formula  symmetry  system  method  remark  result  expt.
calcium hydride bromide (CaHBr)  -  freestanding sheet  PBEsol  -  effective mass of electrons 0.55 m₀  -
ordered Sc0.75In0.25N  R-3m  +1.5% uniaxial strain along [1-100], other dimensions held  WC  -  computed lowest direct band-gap energy E_dir 1.607 eV  -
ScCr4Mn  P-3m1  -  PBE  -  cell length a 4.871 Å; lattice constant c 7.909 Å  -
antiperovskite Co3SnC  -  spins ferromagnetic  LDA  doubtful  V/N 10.6 Å3/atom  -
Al2AsPO8  I-4  +1.2% biaxial strain in the (001) plane  PBEsol  -  (001) out-of-plane strain -0.708 %  -
MgZn2O3  I-4m2  +0.5% biaxial strain in the (100) plane  PBEsol  -  lattice constant c 13.59 Å; D_calc 4.719 g/cm^3; average distance from each atom to its closest neighbor 1.975 Å; shortest Zn–neighbor distance in the first coordination shell 1.980 Å; d_max from Zn to its first coordination shell 1.984 Å; (100) out-of-plane strain -0.461 %  -
ordered HfPtSe1.5S2.5  -  freestanding sheet, +1.5% biaxial strain in its plane  PBEsol  -  hole effective mass (harmonic mean over directions) 0.973 m₀; total energy per atom referenced to zero strain 3.800 meV per atom; mean in-plane stress (σxx + σyy)/2 (negative in compression) 1.155 N/m  -
Pd5PtGeSi2  Amm2  on the lattice of Pd5NiGeSi2  PBE  -  average distance from each atom to its closest neighbor 2.454 Å; mean distance d_avg of the 12 nearest atoms from the Pt site 2.763 Å  -
LaCrGe3  P63/mmc  -1% biaxial strain in the (0001) plane  r2SCAN+rVV10  -  magnetic moment 0.38 μB/atom  unstrained LaCrGe3 (hexagonal, P63/mmc): saturation moment per atom = 0.25 μB
Pb2ZrTiO6  I4/m  -  MACE-MPA-0 (machine-learned potential)  -  softest optical mode frequency at q = 0 (negative if unstable) -93.83 1/cm  -
Sr2HfPbO6  Fm-3m  -  MACE-MPA-0+D3(BJ) (machine-learned potential)  without LO-TO splitting  ω_max(Γ) 794 1/cm  -
CdMnSe2  Pm  +1% biaxial strain in the (100) plane  LDA  -  largest local magnetic moment (spin contribution) 4.506 μ_B; total energy per atom referenced to zero strain 1.362 meV per atom; average in-plane stress (tensile positive) 0.872 GPa  -
B1 neodymium monosulfide  -  -  r2SCAN  without LO-TO splitting  ω_max(Γ) 253 1/cm  -
ordered W0.5Mo0.5Ru3  P-6m2  +2% biaxial strain in the (0001) plane, other dimensions held  PBEsol  -  average distance from each atom to its closest neighbor 2.687 Å; shortest Ru–neighbor distance in the first coordination shell 2.685 Å; d_max from Ru to its first coordination shell 2.783 Å  -
ZrAl  P4/mmm  -1.6% uniaxial strain along [001]  r2SCAN  -  V/N 19.1 Å3/atom  -
hexagonal close-packed osmium  -  +1.5% biaxial strain in the (0001) plane  PET-OMat-S (machine-learned potential)  -  total energy per atom referenced to zero strain 14.50 meV per atom; average in-plane stress (tensile positive) 10.51 GPa  -
ordered Zr0.25Ti0.75Si  Pm  +0.75% biaxial strain in the (001) plane  PET-OMat-S (machine-learned potential)  -  total energy per atom referenced to zero strain 1.474 meV per atom; average in-plane stress (tensile positive) 1.959 GPa  -
tin diselenide (SnSe2)  -  freestanding sheet, on the lattice of WSe2  LDA  -  average distance from each atom to its closest neighbor 2.579 Å; thickness d from the bottommost to the topmost atom 3.572 Å; mean distance d_avg of the 8 nearest atoms from the Sn site 2.765 Å  -
half-Heusler ScPtSb  F-43m  -  MACE-MPA-0 (machine-learned potential)  -  longitudinal sound velocity vl (polycrystalline) 4.414 km/s; isotropic aggregate VS 2.323 km/s; Debye temperature derived from elastic moduli 277.7 K  -
ordered Al0.75In0.25P  Amm2  -  AM05  -  V/N 21.9 Å3/atom  -
GeSb2Se4  -  freestanding sheet  PBE  doubtful  ionization potential (IP) 4.86 eV  -
Ga4Al2P3As3  P3m1  -1% uniaxial strain along [11-20]  r2SCAN  -  cell length a 3.922 Å; lattice constant c 19.42 Å; D_calc 4.203 g/cm^3; average distance from each atom to its closest neighbor 2.394 Å; shortest As–neighbor distance in the first coordination shell 2.414 Å; d_max from As to its first coordination shell 2.459 Å  -
La2ZnTi3O10  I-4m2  at 4 GPa  PET-OMat-S (machine-learned potential)  -  V/N 12.3 Å3/atom  -
ordered Sr0.5Ca0.5ZrO3  P4/mmm  -  PBE  doubtful  hole effective mass (harmonic mean over directions) 1.253 m₀  -
ScSbSe2Te  -  freestanding sheet  PBEsol  -  softest optical mode frequency at q = 0 (negative if unstable) 53.77 1/cm  -
SiO2  Ima2  +0.5% biaxial strain in the (001) plane  PBEsol  doubtful  cell length a 10.04 Å; b-axis length 8.560 Å; lattice constant c 5.107 Å  -
InGaAlN3  Cc  -  PBE  -  effective mass of electrons 0.17 m₀  -
tantalum nitride (TaN)  P63mc  -  PBEsol  -  electronic DOS in a window of about ±0.2 eV centered on the Fermi energy 0.212 states/eV per atom; average vF 3.214 10⁵ m/s  -
PbZnS2  R3m  -  PET-MAD-S 1.6 (machine-learned potential)  without LO-TO splitting  ω_max(Γ) 305 1/cm  -
cupric oxide (CuO)  P42/mmc  -2.4% biaxial strain in the (001) plane  WC  -  electronic DOS in a window of about ±0.2 eV centered on the Fermi energy 0.543 states/eV per atom; average vF 3.076 10⁵ m/s; total energy per atom referenced to zero strain 8.009 meV per atom; average in-plane stress (tensile positive) -4.780 GPa  -
HfP2S6  Fdd2  -  PBE  -  hole effective mass (harmonic mean over directions) 1.544 m₀  -
pyrite-type osmium diselenide  -  -3.6% biaxial strain in the (001) plane  PBEsol  -  D_calc 11.65 g/cm^3; average distance from each atom to its closest neighbor 2.407 Å; shortest Os–neighbor distance in the first coordination shell 2.407 Å; d_max from Os to its first coordination shell 2.457 Å; (001) out-of-plane strain 1.731 %  -